DFT results

Calculations on a neutral Se vacancy in WMoS3Se (space group P3m1) (24-atom cell, from the pure elements) with DFT (PBE) (remark: doubtful: it includes the strain energy of another functional's geometry) yield an energy of formation of 2.23 eV.
Calculations on the PtAg (11-20) surface (space group P-6m2, hexagonal) (7.0 Å thick layer) with DFT (PBE) yield a computed energy gap of 0.00 eV.
With DFT (PBEsol), we obtain for lutetium incorporated on the yttrium sublattice in YB6 (space group Pm-3m, cubic) (1 of 8 replaced) a density of states N(E) averaged over approximately EF ± 0.4 eV of 0.119 states/eV per atom.
Calculations on mercury incorporated on the aluminum sublattice (4-fold site) in olivine-type MgAl2S4 (1 of 8 replaced) with DFT (PBE) yield a computed largest energy gap near the Fermi level of 2.549 eV and a computed electronic gap between occupied and empty levels of 0.000 eV. In experiments on undoped MgAl2S4 (Pnma), the band gap is 4.33 eV (single crystal, 13 K, optical absorption).
Calculations on a neutral Te vacancy in ZnMgSeTe (space group P3m1) (36-atom cell) with HSE06@PBE yield a computed largest energy gap near the Fermi level of 1.221 eV and a computed electronic gap between occupied and empty levels of 1.221 eV.
Calculations on Mg2TiSiO6 (space group R3) with rigid-ion Morse (force field) yield a Hill-averaged shear modulus GH of 98.79 GPa, an E_Hill of 256.4 GPa, an ω_max(Γ) of the simulation cell of 883.6 1/cm, a MgSiO3–MgTiO3 mixing energy (R3c endmembers as reference) of 15.12 meV/atom, a polycrystalline Poisson's ratio ν (Hill average) of 0.298 and a longitudinal sound speed in the polycrystalline material of 9.472 km/s.
With DFT (PBEsol), we obtain for VW (space group Cmmm, orthorhombic) an atomic volume of 14.4 A^3/atom.
With DFT (PBE), we obtain for germanium incorporated on the phosphorus sublattice in wurtzite AlP (space group P63mc, hexagonal) (1 of 18 replaced) (remark: doubtful) a substitution energy of 2.45 eV.